{"formula": "BiI3", "sg": "P-3", "case": "+3.6% (0001) biaxial strain", "xc": "HSE06@PBE", "calculated energy gap [eV]": 3.0, "expt.": "unstrained BiI3 (hexagonal, R-3): band gap 1.73 eV (298 K)"}
{"formula": "Pt2FeBa7O12", "sg": "R32", "xc": "DFT (r2SCAN)", "maximum local spin moment [μ_B]": 3.620}
{"formula": "hexagonal Li3P", "sg": "P63/mmc", "case": "+0.5% biaxial strain in the (11-20) plane", "xc": "DFT (PBE)", "calculated energy gap [eV]": 0.7}
{"formula": "SnSi3C2Ge2", "sg": "Pm", "xc": "DFT (PBE)", "DOS near EF (about ±0.2 eV) [states/eV per atom]": 0.056}
{"formula": "InNO3", "sg": "R3m", "xc": "LAK", "remark": "doubtful", "CBM effective mass [m_e]": 1.61}
{"formula": "Bi2TeSe", "sg": "P3m1", "case": "+2% biaxial strain in the (0001) plane", "xc": "PBE+D3(BJ)", "remark": "doubtful: the gap is so narrow that the bands may be crossed or inverted", "calculated direct band gap [eV]": 0.136}
{"formula": "PtCu3", "sg": "Pm-3m", "xc": "DFT (PBE)", "bulk modulus [GPa]": 165}
{"formula": "SnSi3CGe3", "sg": "Cm", "xc": "PET-MAD-S 1.6 (machine-learned potential)", "bulk modulus [GPa]": 87}
{"formula": "LuYCl6", "sg": "C2", "xc": "PBE+D3(BJ)", "lowest optical phonon frequency at Γ (imaginary shown as negative) [1/cm]": 49.02}
{"formula": "GaIn2AsSb2", "sg": "Imm2", "xc": "DFT (PBE)", "longest center-to-vertex distance in the Sb coordination polyhedron [angstrom]": 2.870}
{"formula": "Ni6FeMn", "sg": "P4/mmm", "case": "+1% (001) biaxial strain", "xc": "DFT (PBEsol)", "unit-cell parameter a [angstrom]": 3.535, "length of lattice vector c [angstrom]": 6.929, "crystal density [g/cm³]": 8.877, "mean NN distance [angstrom]": 2.465, "shortest Mn nearest-neighbour distance [angstrom]": 2.495, "longest center-to-vertex distance in the Mn coordination polyhedron [angstrom]": 2.500}
{"formula": "SnNa4O3", "sg": "Cc", "case": "-0.8% (100) biaxial strain", "xc": "DFT (PBEsol)", "V/N [Å³ per atom]": 16}
{"formula": "Ti2SrPbO6", "sg": "P4mm", "xc": "r2SCAN0", "calculated energy gap [eV]": 4.3, "expt.": "Pb0.5Sr0.5TiO3 (alloy): optical gap 3.55 eV (film)"}
{"formula": "MoW2O9", "sg": "P-3m1", "case": "-0.75% (0001) biaxial strain", "xc": "PET-MAD-S 1.6 (machine-learned potential)", "V/N [Å³ per atom]": 14}
{"formula": "corundum-type Ti2O3", "sg": "R-3c", "xc": "DFT (LDA)", "V/N [Å³ per atom]": 10, "expt.": "volume 10.53 Å³/atom (diffraction)"}
{"formula": "TlKH4N2", "sg": "Pm", "xc": "AM05", "CBM effective mass [m_e]": 0.49}
{"formula": "Mo3TaN4", "sg": "R-3m", "xc": "DFT (PBE)", "DOS near EF (about ±0.2 eV) [states/eV per atom]": 0.665}
{"formula": "LiAsSe2", "sg": "C2/m", "case": "started as P-1", "xc": "DFT (PBEsol)", "V/N [Å³ per atom]": 21, "expt.": "LiAsSe2 (Cc): volume 21.74 Å³/atom (100 K, diffraction)"}
{"formula": "BiNaO2", "sg": "C2/m", "xc": "DFT (PBE)", "calculated energy gap [eV]": 1.6}
{"formula": "WNbS4", "sg": "Cm", "case": "uniaxial strain ∥ [010]: -4.5%", "xc": "WC", "DOS near EF (about ±0.2 eV) [states/eV per atom]": 0.504}
{"formula": "CuAu-ordered AlGaN2", "sg": "P-4m2", "xc": "DFT (PBE)", "crystal density [g/cm³]": 4.625, "mean NN distance [angstrom]": 1.923, "unit-cell parameter a [angstrom]": 3.168, "length of lattice vector c [angstrom]": 4.462, "⟨dNN⟩ (N site, 4-fold coordination) [angstrom]": 1.938}
{"formula": "Au3In2Pb", "sg": "C2", "xc": "DFT (PBE)", "DOS near EF (about ±0.2 eV) [states/eV per atom]": 0.390}
{"formula": "Sb2AlP3", "sg": "P-3m1", "xc": "DFT (PBE)", "ΔEf [eV/atom]": 0.0}
{"formula": "AlGaP2", "sg": "P-4m2", "case": "uniaxial strain ∥ [100]: +0.75%", "xc": "DFT (LDA)", "V/N [Å³ per atom]": 20}
{"formula": "CrMo2WN4", "sg": "P3m1", "xc": "DFT (PBEsol)", "DOS near EF (about ±0.2 eV) [states/eV per atom]": 0.500}
{"formula": "InAlSb2", "sg": "P-4m2", "case": "+1% biaxial strain in the (001) plane", "xc": "DFT (PBEsol)", "V/N [Å³ per atom]": 32}
{"formula": "wurtzite AlN", "sg": "P63mc", "xc": "DFT (PBE)", "calculated direct band gap [eV]": 4.184, "expt.": "band gap 6.1 eV (wurtzite, 0 K)"}
{"formula": "NbTaO5", "sg": "Pmc21", "case": "+2.4% (010) biaxial strain", "xc": "HSE06@PBE", "calculated energy gap [eV]": 4.5}
{"formula": "Al2InScO6", "sg": "P-3m1", "case": "uniaxial strain ∥ [11-20]: +2%", "xc": "revPBE", "calculated energy gap [eV]": 3.0}
{"formula": "PbGeO2", "sg": "P4/nmm", "xc": "rVV10", "CBM effective mass [m_e]": 0.36}
{"formula": "AlCuCo2", "sg": "P4/mmm", "xc": "DFT (PBEsol)", "DOS near EF (about ±0.2 eV) [states/eV per atom]": 1.229, "mean magnitude of the group velocity on the Fermi surface [10⁵ m/s]": 1.917, "degree of spin polarisation around EF [%]": -73.15, "maximum local spin moment [μ_B]": 0.618, "Drude ħω_p (rms average over x, y and z) [eV]": 4.259, "unscreened plasma energy in the basal plane [eV]": 4.505}
{"formula": "Ni2Cu3MnO6", "sg": "P-3m1", "xc": "PBE+U", "unit-cell parameter a [angstrom]": 3.053, "length of lattice vector c [angstrom]": 17.06}